{"formula": "rock-salt LaTe", "sg": "Fm-3m", "xc": "PBEsol", "density of electronic states g(E) within roughly 0.2 eV on either side of the Fermi level [states/eV per atom]": 0.672, "average electron speed at the Fermi level [10⁵ m/s]": 6.647, "modulus of rigidity (Hill average) [GPa]": 23.51, "E_Hill [GPa]": 62.67, "elastic stiffness c11 [GPa]": 162.2, "elastic stiffness c12 [GPa]": 12.57}
{"formula": "SbB3N4", "sg": "Imm2", "xc": "GFN1-xTB (tight binding)", "density of electronic states g(E) within roughly 0.2 eV on either side of the Fermi level [states/eV per atom]": 0.324}
{"formula": "vanadium titanium oxide (VTiO4)", "sg": "Cmmm, orthorhombic", "case": "constrained to the GeTiO4 lattice", "xc": "r2SCAN", "density of electronic states g(E) within roughly 0.2 eV on either side of the Fermi level [states/eV per atom]": 0.457, "spin polarization P close to the Fermi level [%]": 100, "maximum local spin moment [Bohr magnetons]": 0.813}
{"formula": "CoZrP2", "sg": "P4/nmm", "case": "+1% uniaxial strain along [001]", "xc": "LDA", "density of electronic states g(E) within roughly 0.2 eV on either side of the Fermi level [states/eV per atom]": 0.628}
{"formula": "Pd-Ni compound PdNi", "sg": "P-6m2, hexagonal", "case": "-1.5% (10-10) biaxial strain", "xc": "LDA", "density of electronic states g(E) within roughly 0.2 eV on either side of the Fermi level [states/eV per atom]": 1.993, "average electron speed at the Fermi level [10⁵ m/s]": 1.930, "spin polarization P close to the Fermi level [%]": -80.68, "maximum local spin moment [Bohr magnetons]": 0.814}
{"formula": "niobium tungsten telluride (NbWTe4)", "case": "freestanding sheet", "xc": "r2SCAN", "density of electronic states g(E) within roughly 0.2 eV on either side of the Fermi level [states/eV per atom]": 0.570}
{"formula": "Ga2B3N4Sb", "sg": "R3m, rhombohedral", "xc": "PBE+D3(BJ)", "remark": "doubtful", "density of electronic states g(E) within roughly 0.2 eV on either side of the Fermi level [states/eV per atom]": 0.083}
{"formula": "cobalt nickel antimonide (CoNiSb2)", "sg": "P4mm, tetragonal", "xc": "PBE", "density of electronic states g(E) within roughly 0.2 eV on either side of the Fermi level [states/eV per atom]": 0.830, "average electron speed at the Fermi level [10⁵ m/s]": 3.072}
{"formula": "titanium aluminum nitride (TiAl3N4)", "sg": "Pm-3m, cubic", "case": "constrained to the TiGa3N4 lattice", "xc": "PBE", "density of electronic states g(E) within roughly 0.2 eV on either side of the Fermi level [states/eV per atom]": 0.222, "spin polarization P close to the Fermi level [%]": 7.95, "maximum local spin moment [Bohr magnetons]": 0.163}
{"formula": "hcp ruthenium", "sg": "P63/mmc, hexagonal", "case": "+1% (0001) biaxial strain", "xc": "PBEsol", "density of electronic states g(E) within roughly 0.2 eV on either side of the Fermi level [states/eV per atom]": 0.778, "average electron speed at the Fermi level [10⁵ m/s]": 6.878, "strain energy per atom [meV per atom]": 5.019, "average in-plane stress (tensile positive) [GPa]": 6.652}
{"formula": "Sb2RuFeO6", "sg": "C2/m, monoclinic", "case": "pressure: 10 GPa", "xc": "PBEsol", "density of electronic states g(E) within roughly 0.2 eV on either side of the Fermi level [states/eV per atom]": 0.762, "spin polarization P close to the Fermi level [%]": -39.17}
{"formula": "Ta2ZrC3", "sg": "I4/mmm", "case": "on the lattice of Hf2ZrC3", "xc": "LDA", "density of electronic states g(E) within roughly 0.2 eV on either side of the Fermi level [states/eV per atom]": 0.324}
{"formula": "Ti-Ta-Ru-Co compound TiTaRuCo", "sg": "P4mm, tetragonal", "xc": "PBEsol", "density of electronic states g(E) within roughly 0.2 eV on either side of the Fermi level [states/eV per atom]": 0.845, "average electron speed at the Fermi level [10⁵ m/s]": 2.749, "spin polarization P close to the Fermi level [%]": 11.34, "maximum local spin moment [Bohr magnetons]": 1.098}
{"formula": "palladium ruthenium germanide (PdRuGe)", "sg": "P63/mmc, hexagonal", "xc": "PBEsol", "density of electronic states g(E) within roughly 0.2 eV on either side of the Fermi level [states/eV per atom]": 0.777}
{"formula": "zirconium niobium nitride (Zr3Nb2N5)", "sg": "R-3m, rhombohedral", "case": "pressure: 3 GPa", "xc": "PBE", "density of electronic states g(E) within roughly 0.2 eV on either side of the Fermi level [states/eV per atom]": 0.344}
{"formula": "Ca-Mn-Bi compound CaMnBi2", "sg": "P4/nmm, tetragonal", "xc": "r2SCAN", "remark": "not the ground state", "density of electronic states g(E) within roughly 0.2 eV on either side of the Fermi level [states/eV per atom]": 0.526, "spin polarization P close to the Fermi level [%]": -24.68, "maximum local spin moment [Bohr magnetons]": 4.139, "observed": "ordered moment 3.73 μB (for Mn, 10 K, neutron powder diffraction)"}
{"formula": "Mn-Cu-Cd compound MnCuCd2", "sg": "P4/mmm, tetragonal", "case": "+2.4% (001) biaxial strain", "xc": "LDA", "density of electronic states g(E) within roughly 0.2 eV on either side of the Fermi level [states/eV per atom]": 0.585, "spin polarization P close to the Fermi level [%]": -50.74, "maximum local spin moment [Bohr magnetons]": 4.030}
{"formula": "TaSe2 (tantalum diselenide)", "sg": "P63/mmc, hexagonal", "xc": "vdW-DF-cx", "density of electronic states g(E) within roughly 0.2 eV on either side of the Fermi level [states/eV per atom]": 0.780}
{"formula": "Sc2AgTiN4", "sg": "P-6m2", "case": "-1.5% biaxial strain in the (0001) plane", "xc": "SCAN", "density of electronic states g(E) within roughly 0.2 eV on either side of the Fermi level [states/eV per atom]": 0.128}
{"formula": "TiRhCoAl", "sg": "Pmmm", "xc": "LDA (VWN)", "density of electronic states g(E) within roughly 0.2 eV on either side of the Fermi level [states/eV per atom]": 0.840, "average electron speed at the Fermi level [10⁵ m/s]": 2.599, "spin polarization P close to the Fermi level [%]": 7.45, "maximum local spin moment [Bohr magnetons]": 0.216}
{"formula": "HfZr2CN2", "sg": "P-3m1, trigonal", "xc": "PBEsol", "density of electronic states g(E) within roughly 0.2 eV on either side of the Fermi level [states/eV per atom]": 0.288, "orientationally averaged unscreened plasma frequency [eV]": 6.749, "in-plane Drude plasma frequency [eV]": 7.014, "c-axis unscreened plasma energy [eV]": 6.184, "product of resistivity and electron mean free path, averaged over directions [10⁻¹⁶ Ω m²]": 9.371, "bulk resistivity × MFP, basal plane [10⁻¹⁶ Ω m²]": 8.722}
{"formula": "vanadium tungsten oxide (VWO5)", "sg": "I4mm, tetragonal", "xc": "r2SCAN", "density of electronic states g(E) within roughly 0.2 eV on either side of the Fermi level [states/eV per atom]": 0.321}
{"formula": "MnZnOTe", "sg": "P3m1, trigonal", "case": "+2% (0001) biaxial strain", "xc": "r2SCAN", "density of electronic states g(E) within roughly 0.2 eV on either side of the Fermi level [states/eV per atom]": 0.036, "spin polarization P close to the Fermi level [%]": 61.62, "maximum local spin moment [Bohr magnetons]": 4.538}
{"formula": "α-manganese(II) sulfide", "case": "+1.2% (001) biaxial strain", "xc": "rev-vdW-DF2", "remark": "not the ground state", "density of electronic states g(E) within roughly 0.2 eV on either side of the Fermi level [states/eV per atom]": 0.603, "average electron speed at the Fermi level [10⁵ m/s]": 5.372, "spin polarization P close to the Fermi level [%]": -16.54, "maximum local spin moment [Bohr magnetons]": 3.955, "strain energy per atom [meV per atom]": 2.310, "average in-plane stress (tensile positive) [GPa]": 2.058, "observed": "unstrained MnS (α, Fm-3m): ordered moment 5 μB (for Mn, low temperature, neutron diffraction)"}
{"formula": "SbBP2", "sg": "P3m1", "case": "on the lattice of AlBP2", "xc": "LDA (VWN)", "density of electronic states g(E) within roughly 0.2 eV on either side of the Fermi level [states/eV per atom]": 0.516}
{"formula": "PdHgPb4", "sg": "I422", "case": "-2% uniaxial strain along [001]", "xc": "rSCAN", "density of electronic states g(E) within roughly 0.2 eV on either side of the Fermi level [states/eV per atom]": 0.393}
{"formula": "iron nickel silicide (Fe3Ni3Si2)", "sg": "Pmmm, orthorhombic", "case": "+2% (100) biaxial strain", "xc": "r2SCAN", "density of electronic states g(E) within roughly 0.2 eV on either side of the Fermi level [states/eV per atom]": 0.613, "spin polarization P close to the Fermi level [%]": -23.87, "maximum local spin moment [Bohr magnetons]": 2.576}
{"formula": "PbGe", "sg": "F-43m", "xc": "r2SCAN+rVV10", "density of electronic states g(E) within roughly 0.2 eV on either side of the Fermi level [states/eV per atom]": 0.138}
{"formula": "CuAg", "sg": "Pm-3m", "xc": "PBEsol", "density of electronic states g(E) within roughly 0.2 eV on either side of the Fermi level [states/eV per atom]": 0.285, "average electron speed at the Fermi level [10⁵ m/s]": 12.57, "elastic stiffness c11 [GPa]": 140.0, "elastic stiffness c12 [GPa]": 141.7, "elastic stiffness c44 [GPa]": 83.81}
{"formula": "thallium bismuth molybdenum oxide (TlBiMo2O6)", "sg": "Pmm2, orthorhombic", "case": "-3% (100) biaxial strain", "xc": "r2SCAN+rVV10", "density of electronic states g(E) within roughly 0.2 eV on either side of the Fermi level [states/eV per atom]": 0.267, "average in-plane stress (tensile positive) [GPa]": -13.61}
{"formula": "GaInNAs", "sg": "R3m, rhombohedral", "case": "pressure: 3 GPa", "xc": "rVV10", "density of electronic states g(E) within roughly 0.2 eV on either side of the Fermi level [states/eV per atom]": 0.245}
{"formula": "bcc Fe", "sg": "Im-3m", "xc": "PBEsol", "density of electronic states g(E) within roughly 0.2 eV on either side of the Fermi level [states/eV per atom]": 0.948, "average electron speed at the Fermi level [10⁵ m/s]": 4.143, "spin polarization P close to the Fermi level [%]": 45.17, "modulus of rigidity (Hill average) [GPa]": 103.2, "E_Hill [GPa]": 268.8, "elastic stiffness c11 [GPa]": 330.1, "observed": "shear modulus 82 GPa (α, 293 K), Young's modulus 197 GPa (refined iron), C11 237 GPa (α, single crystal)"}